DFT results

formula, symmetry, case, experiment, functional, remark, result
Ruddlesden-Popper Ba₂ZrO₄, -, -, -, HSE06@PBE, -, computed minimum direct energy gap 5.152 eV
anatase (TiO₂), -, (001) in-plane biaxial strain of +2%, "unstrained TiO2 (anatase, I41/amd): band gap = 3.2 eV (bulk value)", GW (G₀W₀@PBE), -, computed energy gap 3.4 eV
wurtzite AlN, P6₃mc, -, -, r2SCAN meta-GGA, -, conduction-band effective mass 0.31 m_e
Rb, Im-3m, at 8 GPa, "Rb (bcc, Im-3m) at ambient pressure: a = 5.63 Å; Rb (cubic, Im-3m) at ambient pressure: density = 1.53 g/cm³", DFT (PBEsol), -, a 4.333 Å; mass per unit volume 3.489 g/cm^3; average distance from each atom to its closest neighbor 3.752 Å; shortest Rb–X distance (X in the first shell) 3.752 Å; maximum first-shell bond length around rubidium 3.752 Å; change in cell volume -52.92 %
C, Fd3̄m, "+1.6% uniaxial deformation along [001], cell otherwise fixed", -, RPBE, -, lowest ω_opt(Γ) (< 0 if imaginary) 1252 cm⁻¹
AlB2-type ZrB2, P6/mmm, -, volume = 10.18 Å³/atom (diffraction), PET-OMat-S (machine-learned potential), -, mean atomic volume 10 Å³ per atom
Al2 As1 B1 Sb2, I4̄m2, -, -, PET-OMAD-S+D3(BJ) (machine-learned potential), without LO-TO splitting, ω_max(Γ) 519 cm⁻¹
TiPtSi, F-43m, on the lattice of HfPtSi, -, DFT (PBEsol), -, average distance from each atom to its closest neighbor 2.619 Å; average distance from the Ti site to its 4 nearest neighbors 2.619 Å
Mg1 O1, Fm3̄m, (001) in-plane biaxial strain of -1%, "unstrained Mg1 O1 (rocksalt, Fm-3m): band gap = 7.5 eV (direct)", GW (G₀W₀@PBE), -, computed energy gap 7.3 eV
Al4 As1 P3, P4̄3m, -, -, DFT (PBEsol), -, B_0 83 GPa
Al3 Cu1 Pt1, P3m1, at the lattice parameters of NiCuAl₃, -, DFT (PBEsol), -, average distance from each atom to its closest neighbor 2.401 Å; average distance from the Pt site to its 11 nearest neighbors 2.571 Å
Al1 B1 N2, Pmc2₁, -, -, DFT-LDA, -, conduction-band effective mass 0.70 m_e
HfNbC2, P4/mmm, -, -, PET-OMat-S (machine-learned potential), -, c44 154.3 GPa; Poisson's ratio (Voigt–Reuss–Hill average) 0.219; isotropic aggregate V_P 6.939 km/s; isotropic aggregate V_S 4.161 km/s; Debye temperature derived from elastic moduli 599.9 K
ZnO, F-43m, "+3% biaxial strain in the (111) plane, other dimensions held", "unstrained ZnO (zinc blende, F-43m): band gap = 3.27 eV", DFT-LDA, -, computed energy gap 0.5 eV
Cu1 Pd2 Sb1, P3m1, -, -, optB88-vdW, -, density of electronic states g(E) within roughly 0.2 eV on either side of the Fermi level 0.443 states/eV per atom; ⟨v_F⟩ 5.095 10⁵ m/s
fcc Ca, -, "(111) plane strained biaxially by +2%, remaining dimensions unchanged", -, AM05, -, "bulk resistivity × MFP, c direction 12.46 10⁻¹⁶ Ω m²"
Al1 In1 Sb2, P3m1, -, -, PBE0@PBE, -, computed energy gap 1.8 eV
wurtzite CdS, P63mc, at 4 GPa, "CdS (wurtzite, P63mc) at ambient pressure: band gap = 2.42 eV (at Γ)", DFT (PBEsol), -, computed energy gap 1.2 eV
LiI, Pm-3m, -, "LiI (rock salt, Fm-3m): band gap = 6.1 eV (mostly low-temperature values)", HSE06 hybrid DFT, -, computed energy gap 3.0 eV
half-Heusler HfNiSn, F4̄3m, -, -, PW91, -, computed minimum direct energy gap 1.123 eV
GeSiC2, R3m, -3.6% biaxial strain in the (11-20) plane, -, GFN1-xTB (tight binding), -, elastic strain energy 42.58 meV per atom; mean in-plane normal stress in the tension-positive convention -16.18 GPa
N2 Si1 Zn1, R3m, -, -, vdW-DF, -, formation energy from the elements -0.6 eV per atom
TlGaPAs, R3m, -, -, DFT-LDA, -, c44 30.40 GPa; Poisson's ratio (Voigt–Reuss–Hill average) 0.282; isotropic aggregate V_P 4.165 km/s; isotropic aggregate V_S 2.294 km/s; Debye temperature derived from elastic moduli 263.1 K
naquite (FeSi), -, -, "density = 6.1 g/cm³ (300 K), a = 4.486 Å (B20 cubic chiral, single crystal, 300 K, single-crystal X-ray diffraction)", DFT (PBEsol), -, mass per unit volume 6.517 g/cm^3; average distance from each atom to its closest neighbor 2.260 Å; a 4.406 Å; average distance from the Fe site to its 13 nearest neighbors 2.520 Å